First-principles data

crystal; space group; case; method; remark; result; experiment
TiWCu; P4/nmm; (100) surface, 7.8 Å film; HSE; doubtful: it includes the strain energy of another functional's geometry; E_surf 2.9 J m⁻²; -
GaMg3Zn8; Cm; neutral vacant Mg site (next to 4 Mg and 12 Zn), 36 atoms per supercell; HSE12; -; density of states within about 0.4 eV of the Fermi energy 0.237 states/eV per atom; -
N3Nb2V; R32; -; r²SCAN; -; "lattice parameter along the a axis 5.009 angstrom; c-axis lattice parameter 8.408 angstrom"; -
PdPtS6Si2; Cm; -; sX-LDA; -; computed bandgap 2.1 eV; -
BaAu2InBi; I-4m2; Ga substituting for In, 1 in 5; optPBE-vdW; -; ΔE_sub 0.1 eV; -
Bi2HfMgPt2; Fdd2; neutral Hf interstitial, 24-atom cell, chemical potentials of the pure elements; HSE; doubtful: it includes the strain energy of another functional's geometry; formation energy 2.8 eV; -
ordered In0.25Al0.25Ga0.5Sb0.25As0.75; Pmm2; -; HSE; -; computed bandgap 0.9 eV; -
Au3Pd4Ta2; C2/m; -; MACE-MPA-0 (machine-learned potential); -; cell volume per atom 16 Å^3/atom; -
ordered W0.75Mo0.25(100); P4/nmm; thickness t = 9.4 Å; WC; doubtful: it includes the strain energy of another functional's geometry; E_surf 4.3 J m⁻²; -
Ag3AsSe4; Pmn2_1; -; HISS; doubtful; computed largest gap near EF 1.286 eV; -
Ge4Ti3Zr2(100); P2_1/c; thickness t = 13.0 Å; SOGGA; doubtful: it includes the strain energy of another functional's geometry; E_surf 2.0 J m⁻²; -
CaLaPTe; R3m; (11-20) surface, 15.1 Å film; GGA-PBEsol; -; E_vac − E_VBM 3.9 eV; -
S3Se2TeZr3; P3m1; -; r2SCAN+D3(BJ); -; "lattice parameter along the a axis 3.752 angstrom; c-axis lattice parameter 18.39 angstrom"; -
Cu2CrGaO4; C2/m; Ni substituting for Cu, 1 in 8; r²SCAN; -; "lattice parameter along the a axis 5.103 angstrom; lattice constant b 2.970 angstrom; c-axis lattice parameter 11.43 angstrom; average nearest-neighbor distance at the 2-coordinate dopant site 1.855 angstrom; lattice volume change on a per-atom basis -0.270 %"; -
ordered LaGa0.5Al2.5; Amm2; Cd on the Ga site, sublattice concentration 1/4; LDA; -; density of states within about 0.4 eV of the Fermi energy 0.358 states/eV per atom; -
ordered CaPdAs0.75P0.25; Fmm2; -; SOGGA; -; density of states within about 0.4 eV of the Fermi energy 0.454 states/eV per atom; -
AlInO3(11-20); R3c; thickness t = 7.7 Å; PBEsol+D3(BJ); -; electron affinity χ 4.7 eV; -
ordered InAs0.25P0.25Sb0.5; I-4; -; PET-OMAD-S (machine-learned potential); -; cell volume per atom 30 Å^3/atom; -
CaLa6Te8; I4/mmm; neutral H interstitial, 30-atom cell, chemical potentials of the pure elements; GGA-PBEsol; -; formation energy 0.0 eV; -
B2Ga3NP4(11-20); R3m; thickness t = 6.9 Å; WC; -; electron affinity χ 4.3 eV; -
TaNb5Ir2; P-4m2; neutral Nb-on-Ir antisite, 32-atom cell, from the pure elements; PET-MAD-S 1.6 (machine-learned potential); -; formation energy 1.8 eV; -
CoCu2Al; C2/m; -; r²SCAN; -; E_f -0.1 eV atom⁻¹; -
TlAt; Fm-3m; (001) surface, 14.0 Å film; HISS; -; electron affinity χ 3.0 eV; -
MgZnGa4O8; R3m; Cd substituting for Ga (4-fold site), 1 in 16; HISS; -; "computed largest gap near EF 5.006 eV; computed occupied-unoccupied gap 0.000 eV; net spin magnetization integrated over the cell 1 μ_B; largest atomic spin magnetic moment 0.108 μ_B"; undoped MgZnGa4O8 (alloy, Fd-3m): band gap = 4.75 eV (optical absorption)